Simulation summary

PBE run on TmFe2Si2 (space group I4/mmm) finished: V/N = 14.9 A^3/atom
AM05 run on CsCl-type CsI (space group Pm3̄m, No. 221) finished: V/N = 49.4 A^3/atom; vs experiment: volume = 47.62 Å³/atom (diffraction)